Simulation summary

Fe6Al5Ge [#10] was studied in DFT-r2SCAN, where its volume equals 12.8 Å³ per atom.

Within r²SCAN+rVV10, RePdP2 [P21/c] is found to have a volume of 14.6 Å³ per atom.

Ga2RuOS2 [#1] was studied in r²SCAN+rVV10, where its volume equals 17.9 Å³ per atom.

Within r²SCAN+rVV10, MgMn2Te3 [#193] is found to have a volume of 24.8 Å³ per atom.

Within DFT-r2SCAN, Mo4CrMnFe2Pt8 [#123] is found to have a volume of 14.7 Å³ per atom.

Within r²SCAN+rVV10, NbWS5 [#2] is found to have a volume of 19.2 Å³ per atom.

ScNbF7 [#74] was studied in HSE06+D3, where its volume equals 16.4 Å³ per atom.

Within r²SCAN+U+rVV10, LaCoGeO5 [#55] (no spin) is found to have a volume of 11.4 Å³ per atom.

Within r²SCAN+rVV10, YSnVS5 [#4] is found to have a volume of 22.0 Å³ per atom.

Within r²SCAN+rVV10, CoInIrS4 [Imma] is found to have a volume of 18.3 Å³ per atom.

Mn4N3 [#129] was studied in DFT-r2SCAN, where its volume equals 10.2 Å³ per atom.

Zn2MnSnO6 [P-31c] was studied in r²SCAN+U+rVV10, where its volume equals 10.8 Å³ per atom.

MoGe [#62] (no spin) was studied in r²SCAN+rVV10, where its volume equals 16.0 Å³ per atom.

Within r²SCAN+rVV10, La3ZrS5 [#38] (no spin) is found to have a volume of 23.7 Å³ per atom.

Within r²SCANh, Mg3W2H18 [P-3] is found to have a volume of 8.1 Å³ per atom.

Within r²SCAN+rVV10, 1T-niobium ditelluride is found to have a volume of 27.2 Å³ per atom. When NbTe2 (C2/m) is measured, the volume is 26.20 Å³/atom (diffraction).